Simulation summary

We ran MACE-MPA-0 (machine-learned potential) on Heusler TiAlRu2 (Fm-3m) (remark: without LO-TO splitting) and found that its highest zone-center phonon is 318 cm-1.

When trigonal ordered Cd0.5Zn0.5S0.75Se0.25 (#156) (-1.5% (0001) biaxial strain) is calculated with Stillinger-Weber (force field) (remark: without LO-TO splitting), the highest zone-center phonon is 453 cm-1.

When GeBi2S2Te2 (Imm2) is calculated with PET-OMat-S (machine-learned potential) (remark: without LO-TO splitting), the highest zone-center phonon is 321 cm-1.

We ran DFT-PBEsol on alpha-Al2O3 (R-3c) (at 6 GPa) (remark: without LO-TO splitting) and found that its highest zone-center phonon is 763 cm-1. Experimentally, Al2O3 (corundum, R-3c) at ambient pressure has a highest zone-centre phonon of 751 cm⁻¹ (ceramic, Raman backscattering).

We ran PBE+D3(BJ) on LiH (Fm-3m) (+3% uniaxial strain along [110], other dimensions held) (remark: without LO-TO splitting) and found that its highest zone-center phonon is 708 cm-1. When unstrained LiH (Fm-3m) is measured, the highest zone-centre phonon is 592 cm⁻¹ (zone-centre TO phonon).

When CuPt-ordered InGaSb2 (R3m) (-2.4% biaxial strain in the (0001) plane) is calculated with DFT-PBEsol (remark: without LO-TO splitting), the highest zone-center phonon is 211 cm-1.

We ran PET-OMAD-S+D3(BJ) (machine-learned potential) on CuI (P4/nmm) (+2% uniaxial strain along [110], other dimensions held) (remark: without LO-TO splitting) and found that its highest zone-center phonon is 172 cm-1. In experiments on unstrained CuI (F-43m), the highest zone-centre phonon is 133 cm⁻¹ (single crystal, 80 K, Raman).

When cubic CoCu (#221) is calculated with PET-OMat-S (machine-learned potential) (remark: without LO-TO splitting), the highest zone-center phonon is 266 cm-1.

We ran rVV10 on trigonal HgGe2Br6 (#164) (remark: without LO-TO splitting) and found that its highest zone-center phonon is 201 cm-1.

When a freestanding sheet of LaI2 (lanthanum diiodide) is calculated with MACE-MPA-0 (machine-learned potential) (remark: without LO-TO splitting), the highest zone-center phonon is 133 cm-1.

We ran PET-OMat-S (machine-learned potential) on hexagonal Cu11Ni (#187) (remark: without LO-TO splitting) and found that its highest zone-center phonon is 266 cm-1.

When rhombohedral In5Sb4Bi (#160) is calculated with PET-OMAD-S+D3(BJ) (machine-learned potential) (remark: without LO-TO splitting), the highest zone-center phonon is 183 cm-1.

When LiGaAsCl (I212121) (-1% biaxial strain in the (010) plane) is calculated with PET-MAD-S 1.6+D3(BJ) (machine-learned potential) (remark: without LO-TO splitting), the highest zone-center phonon is 352 cm-1.

When trigonal ScIn2BN4 (#156) is calculated with PET-MAD-S 1.6 (machine-learned potential) (remark: without LO-TO splitting), the highest zone-center phonon is 1177 cm-1.

We ran CHGNet 0.3.0 (machine-learned potential) on rhombohedral aluminum carbide (+3% biaxial strain parallel to (0001), zero out-of-plane strain) (remark: without LO-TO splitting) and found that its highest zone-center phonon is 679 cm-1. Experiment gives Al4C3 (R-3m) a highest zone-centre phonon of 864 cm⁻¹ (the highest of six Raman-active modes, at room temperature, by Raman spectroscopy, on a powder).

When tetragonal ordered CaCd0.5Zn0.5Se2 (#123) is calculated with SevenNet-l3i5 (machine-learned potential) (remark: without LO-TO splitting), the highest zone-center phonon is 216 cm-1.

When rhombohedral MoSn3S8 (#166) is calculated with PW91 (remark: without LO-TO splitting), the highest zone-center phonon is 334 cm-1.

When tetragonal RbNaHI (#99) (under uniaxial strain of +2% in the [001] direction) is calculated with DFT-PBE (remark: without LO-TO splitting), the highest zone-center phonon is 735 cm-1.

When Si2CGe (I-42d) (-1.5% biaxial strain in the (100) plane) is calculated with DFT-PBEsol (remark: without LO-TO splitting), the highest zone-center phonon is 727 cm-1.

We ran DFT-PBEsol on anatase-type zirconium dioxide (under uniaxial strain of -0.75% in the [001] direction) (remark: without LO-TO splitting) and found that its highest zone-center phonon is 613 cm-1. As measured, unstrained ZrO2 (monoclinic, P21/c) has a highest zone-centre phonon of 757 cm⁻¹ (highest Raman-active mode, Raman spectroscopy).

We ran DFT-PBEsol on monoclinic ordered AlP0.25As0.25Sb0.5 (#8) (+2% biaxial strain parallel to (100), zero out-of-plane strain) (remark: without LO-TO splitting) and found that its highest zone-center phonon is 393 cm-1.

When tetragonal Ba3TaTi2O9 (#123) is calculated with MACE-MPA-0 (machine-learned potential) (remark: without LO-TO splitting), the highest zone-center phonon is 555 cm-1.

We ran SevenNet-l3i5+D3(BJ) (machine-learned potential) on CsCl-type cesium auride (remark: without LO-TO splitting) and found that its highest zone-center phonon is 60 cm-1.

When hexagonal WC2 (#180) is calculated with DFT-PBE (remark: without LO-TO splitting), the highest zone-center phonon is 692 cm-1.

When rock-salt titanium nitride is calculated with r²SCAN+rVV10 (remark: without LO-TO splitting), the highest zone-center phonon is 531 cm-1.

We ran DFT (LDA) on cubic perovskite cesium lead fluoride (remark: without LO-TO splitting) and found that its highest zone-center phonon is 245 cm-1.

We ran rigid-ion Morse (force field) on orthorhombic BTO (-1.2% (100) biaxial strain) (remark: doubtful; without LO-TO splitting) and found that its highest zone-center phonon is 658 cm-1. Measurements on unstrained BaTiO3 (Amm2) find a highest zone-centre phonon of 532 cm⁻¹ (Raman scattering).

When a freestanding sheet of GaS (gallium(II) sulfide) is calculated with DFT-PBE (remark: without LO-TO splitting), the highest zone-center phonon is 346 cm-1.

When CoPtSi2 (Pm) is calculated with PET-OMat-S (machine-learned potential) (remark: without LO-TO splitting), the highest zone-center phonon is 425 cm-1.

We ran DFT-PBEsol on cubic RuCu2Al (#225) (remark: without LO-TO splitting) and found that its highest zone-center phonon is 277 cm-1.

When LaYAl2O6 (P4/mmm) (-0.8% uniaxial strain along [001]) is calculated with DFT-PBEsol (remark: without LO-TO splitting), the highest zone-center phonon is 779 cm-1.

We ran PET-OMat-S (machine-learned potential) on tetragonal Cs5Sr2Bi3 (#139) (remark: without LO-TO splitting) and found that its highest zone-center phonon is 101 cm-1.